Computed values

Formula; Space group; Case; Functional; Remark; Formation energy from the elements [eV/atom]; measured
Ga3AlN4; Cm; Cm order with 42% unlike pairs; revPBE+D3(BJ); doubtful: it includes the strain energy of another functional's geometry; -0.68; -
NiPdSn8; C222; -; SevenNet-l3i5 (machine-learned potential); -; -0.17; -
Ti3O4Te2; P-3m1; -; MACE-MPA-0 (machine-learned potential); doubtful: it includes the strain energy of another functional's geometry; -2.09; -
Au2Ga2SSe3; P3m1; -; r²SCAN+D4; -; -0.17; -
Au2AgSb; Amm2; -; r²SCAN+rVV10; doubtful: it includes the strain energy of another functional's geometry; 0.05; -
CaTiNP; R3m; -; PET-OMAD-S (machine-learned potential); -; -1.23; -
Pt2NiPdGe2Si2; Pm; -; AM05; doubtful: it includes the strain energy of another functional's geometry; -0.54; -
Ag3AsO4; P-43n; -; rSCAN; doubtful: it includes the strain energy of another functional's geometry; -0.77; formation enthalpy = -634 kJ/mol (at 298 K)
Cs4ZnHgCl8; Pm; -; SevenNet-l3i5 (machine-learned potential); doubtful: it relaxed to a cell whose proportions differ from the given one's by over 8%; -1.61; -
GeY2S4; I-4m2; -; PBE; doubtful: it includes the strain energy of another functional's geometry; -1.51; -
Na6GeTe; P-6m2; -; WC; doubtful: it includes the strain energy of another functional's geometry; -0.33; -
Zr3WMo2N6; P3m1; -; PET-MAD-S 1.6 (machine-learned potential); -; -0.93; -
Mg2Hg2S3Se; R3m; -; PBE; -; -0.75; -
Li2SbNbO6; R-3; -; PBEsol; -; -2.17; -
CrGaS2I2; Pmm2; -; LDA; doubtful: it includes the strain energy of another functional's geometry; -0.75; -
Ge2SSe; R-3m; -; r2SCAN; -; -0.14; -
SnC; P63mc; -; r2SCAN; -; 0.69; -
ScAlO3; R3c; -; PW91; -; -3.33; -
BiAlO3; R-3c; -; PBE; doubtful: it includes the strain energy of another functional's geometry; -2.00; -
NbCu; R-3m; -; MACE-MPA-0 (machine-learned potential); -; 0.25; -
SnSi5C6; P3m1; -; PET-OMat-S (machine-learned potential); -; 0.01; -
TiCr2Ga6; C222; -; PBE; -; 0.00; -
Zr3CN; R3c; -; PBEsol; doubtful: it includes the strain energy of another functional's geometry; -1.15; -
ZrSi5N8; R-3m; -; PET-OMat-S (machine-learned potential); -; -0.87; -
Ti4SSeTe6; Pm; -; PBE; doubtful: it includes the strain energy of another functional's geometry; -0.72; -
GeSiO4; Pmn21; -; WC; doubtful: it includes the strain energy of another functional's geometry; -2.20; -
Ti2Fe4InAs; R-3m; -; MACE-MPA-0 (machine-learned potential); -; -0.20; -
Co3CuTe4; P2/m; -; LDA; doubtful: it includes the strain energy of another functional's geometry; -0.09; -
Fe3Pt2; P4/mmm; -; PBE; -; -0.17; -
Ti3Co3GeSi2; P-62m; -; rVV10; doubtful: it includes the strain energy of another functional's geometry; -0.64; -
CsCdAs3O6; R3; -; PBEsol; -; -1.31; -
Ge3N4; I-43d; -; PBE; doubtful: it includes the strain energy of another functional's geometry; 0.01; Ge3N4 (phase not stated): formation enthalpy = -67 kJ/mol (298 K)